Computed values

Zr3HfN2 [Amm2] | r²SCAN | V/N 16 Å³/atom
NbSi3C4 [R3m, #160] | PET-OMAD-S (machine-learned potential) (remark: doubtful: the cell is unstable against strain in DFT) | c44 30.05 GPa | ν_VRH 0.331
Li2AgSbS4 [I-42m, #121] | RPA@r2SCAN | formation energy -0.8 eV atom⁻¹
CaRu2P2 [I4/mmm] | PET-OMat-S (machine-learned potential) (remark: without LO-TO splitting) | highest phonon wavenumber at q = 0 (without LO–TO splitting) 360 cm-1
emplectite CuBiS2, at 3 gigapascals | r²SCAN | unit-cell edge length a 6.117 Å | lattice parameter b 3.858 Å | lattice constant c 14.23 Å | density 6.660 g/cc | mean nearest-neighbour distance 2.344 Å | shortest center-to-vertex distance in the S coordination polyhedron 2.258 Å [experiment: CuBiS2 (Pnma): a = 6.134, b = 3.911, c = 14.548 Å (diffraction, on the paper's own axes); CuBiS2 (emplectite, Pnma) at ambient pressure: density = 6.38 g/cm³]
Fe4Co5 [I4/mmm, #139] | MACE-MPA-0 (machine-learned potential) | lowest zone-center optical phonon frequency (negative if imaginary) 122.7 cm-1
ZnRhF6 [R-3, #148], +1.6% isotropic strain within the (0001) plane | r²SCAN | maximum local spin moment 0.642 μ_B | strain energy Es 0.781 meV atom⁻¹ | average in-plane stress (tensile positive) 0.621 GPa
Pd2CdCu3 [P4/mmm, #123] | GGA-PBEsol | N(E) within ~0.2 eV of EF 0.288 states/eV per atom | unscreened plasma energy averaged over polarisation directions 6.090 eV | ħω_p,ab 6.356 eV | Drude plasma frequency for light polarized along c 5.521 eV | ⟨ρλ⟩ (orientational average) 11.09 10⁻¹⁶ Ω m² | basal-plane resistivity scaling figure of merit (ρ0λ) 10.03 10⁻¹⁶ Ω m²